DFT results

A neutral H interstitial in CsMnCl3 [Pm-3m] (30-atom cell) was studied in HSE06, where its calculated largest E_g near the Fermi energy equals 2.677 eV, its calculated E_LUMO − E_HOMO equals 2.677 eV, its net μ_spin per cell equals 1 μ_B and its max. atomic spin moment m_s equals 4.580 μ_B.
Within r2SCAN+rVV10, a neutral O vacancy (site 3 of 3) in a sheet of MnTeMoO6 (36-atom cell) is found to have a calculated largest E_g near the Fermi energy of 1.136 eV and a calculated E_LUMO − E_HOMO of 1.136 eV.
Within HSE06+D3(BJ), Se_Cl in N5S5Cl [C2/c] (on 1 of 4 sublattice sites) is found to have a calculated largest E_g near the Fermi energy of 1.124 eV, a calculated E_LUMO − E_HOMO of 1.124 eV, a net μ_spin per cell of 1 μ_B and a max. atomic spin moment m_s of 0.488 μ_B.
Within HSE06, V_Se^0 in NaInSeTe [Cc] (cell size N_atoms = 32) is found to have a calculated largest E_g near the Fermi energy of 2.181 eV and a calculated E_LUMO − E_HOMO of 2.181 eV.
V_La^0 in LaBiO3 [P2_1/c] (cell size N_atoms = 40) was studied in DD-PBE0 (remark: doubtful), where its calculated largest E_g near the Fermi energy equals 1.325 eV.
chalcopyrite CuBSe2 [I-42d] was studied in RS-DDH, where its calculated largest E_g near the Fermi energy equals 2.289 eV and its calculated E_LUMO − E_HOMO equals 2.289 eV.
Zn substituting for Al (next to 1 As and 3 P) in Al5P2As2Sb [Cm] (1 in 15) was studied in mBJ, where its calculated largest E_g near the Fermi energy equals 1.120 eV and its calculated E_LUMO − E_HOMO equals 0.000 eV.
Within SCAN+rVV10, BaCu2O2 [I4_1/amd] is found to have a calculated largest E_g near the Fermi energy of 1.605 eV and a calculated E_LUMO − E_HOMO of 1.605 eV.
Within HSE06+D3(BJ), ZrSn3S7Se [P1] is found to have a calculated largest E_g near the Fermi energy of 0.736 eV and a calculated E_LUMO − E_HOMO of 0.736 eV.
Within r2SCAN+rVV10, W_V in KVCl6 [F-43m] (on 1 of 4 sublattice sites) (remark: doubtful) is found to have a calculated largest E_g near the Fermi energy of 0.646 eV.
When undoped CeO2 (Fm-3m) is measured, the band gap is 3.2 eV (bulk). C_O in ceria (cerium dioxide) [Fm-3m] (on 1 of 32 sublattice sites) was studied in r2SCAN, where its calculated largest E_g near the Fermi energy equals 1.188 eV and its calculated E_LUMO − E_HOMO equals 0.000 eV.
Zn_Mg^0 (site 1 of 2) in Mg4CdZnO6 [C2/m] (cell size N_atoms = 24) was studied in evGW@r2SCAN, where its calculated largest E_g near the Fermi energy equals 4.776 eV and its calculated E_LUMO − E_HOMO equals 4.776 eV.
Within HSE06, a 2D form of ScBiTe3 is found to have a calculated largest E_g near the Fermi energy of 1.813 eV and a calculated E_LUMO − E_HOMO of 1.813 eV.
Measurements on InN (wurtzite, P63mc) find a band gap of 0.7 eV (298 K, approximate). Within SCAN, rock-salt indium(III) nitride [Fm-3m] is found to have a calculated largest E_g near the Fermi energy of 0.291 eV and a calculated E_LUMO − E_HOMO of 0.291 eV.
Within r2SCAN+SOC, Hf3Pd4Bi2Sb2 [Fmm2] is found to have a calculated largest E_g near the Fermi energy of 0.373 eV and a calculated E_LUMO − E_HOMO of 0.373 eV.
When undoped GeSe (Pnma) is measured, the band gap is 1.08 eV (powder, optical reflectance). S_Se in orthorhombic germanium monoselenide (on 1 of 16 sublattice sites) was studied in CAM-B3LYP, where its calculated largest E_g near the Fermi energy equals 4.297 eV and its calculated E_LUMO − E_HOMO equals 4.297 eV.
A neutral Br vacancy (site 1 of 2) in Na2PbMnBr6 [R3] (30-atom cell) was studied in DD-PBE0, where its calculated largest E_g near the Fermi energy equals 2.273 eV, its calculated E_LUMO − E_HOMO equals 1.881 eV, its net μ_spin per cell equals 14 μ_B and its max. atomic spin moment m_s equals 4.655 μ_B.
A neutral O vacancy (site 2 of 4) in Cd2BiAsO6 [Cmc21] (40-atom cell) was studied in r2SCAN+D3(BJ)-ATM, where its calculated largest E_g near the Fermi energy equals 2.498 eV and its calculated E_LUMO − E_HOMO equals 2.498 eV.
Within vdW-DF-cx, Ge substituting for C (site 1 of 2) in NaLa2C3O9F [P-6m2] (1 in 9) is found to have a calculated largest E_g near the Fermi energy of 3.570 eV and a calculated E_LUMO − E_HOMO of 3.570 eV.
In the lab, undoped ZnSe (F-43m) shows a band gap of 2.58 eV (298 K, direct). Within DSH, Pb_Zn in sphalerite zinc(II) selenide (12.5% Pb-doped) is found to have a calculated largest E_g near the Fermi energy of 0.742 eV and a calculated E_LUMO − E_HOMO of 0.742 eV.
Sr4AuN2I [R-3m] was studied in HSE06, where its calculated largest E_g near the Fermi energy equals 1.505 eV and its calculated E_LUMO − E_HOMO equals 1.505 eV.
A neutral S vacancy (site 4 of 4) in Mg4Pb4S7Se [C2/m] (32-atom cell) was studied in mTASK, where its calculated largest E_g near the Fermi energy equals 1.246 eV and its calculated E_LUMO − E_HOMO equals 1.246 eV.
Within DD-r2SCANH, As_P (site 5 of 7) in Ga2Al5P7 [R3m] (on 1 of 21 sublattice sites) is found to have a calculated largest E_g near the Fermi energy of 2.416 eV and a calculated E_LUMO − E_HOMO of 2.416 eV.
In the lab, undoped ZnS (6H, P63mc) shows a band gap of 3.84 eV. Within HSE06, Zr_Zn (site 3 of 3) in 6H-zinc sulphide (on 1 of 18 sublattice sites) is found to have a calculated largest E_g near the Fermi energy of 2.481 eV and a calculated E_LUMO − E_HOMO of 0.509 eV.